antiperovskite Ca3PbO (space group Pm-3m) / SevenNet-0 (machine-learned potential) / E_form: -1.6 eV atom⁻¹
wurtzite AlSb / PBEsol (remark: without LO-TO splitting) / highest Γ-point phonon frequency: 319 1/cm [experiment: AlSb (F-43m): highest zone-centre phonon 319 cm⁻¹ (infrared reststrahlen reflectivity)]
Na4CaCS (space group P-6m2), +1.5% shear strain between [11-20] and [0001] / PBE / E_strain: 0.166 meV atom⁻¹ / shear stress component: 0.122 GPa
NbW2Mo2 (space group Fmm2), +1.5% biaxial strain in the (001) plane / PBEsol / longest W–X distance (X = first-shell neighbor): 3.212 Å / strain along the (001) plane normal: -1.354 %
Ti4WC5 (space group R-3m) / GFN1-xTB (tight binding) / average volume per atom: 10 Å³ per atom
Ni5In4Sn (space group Cm), on the lattice of Cu5In4Sn / PBEsol / density of states within about 0.2 eV of the Fermi energy: 0.737 states/eV per atom
Eu5Si2Bi2 (space group Cmce, #64) / PBE+U / a: 16.60 Å / lattice parameter b: 8.539 Å / unit-cell parameter c: 8.350 Å
ordered Ga0.5Al0.5Sb (space group P3m1, #156) / PBEsol (remark: without LO-TO splitting) / highest Γ-point phonon frequency: 314 1/cm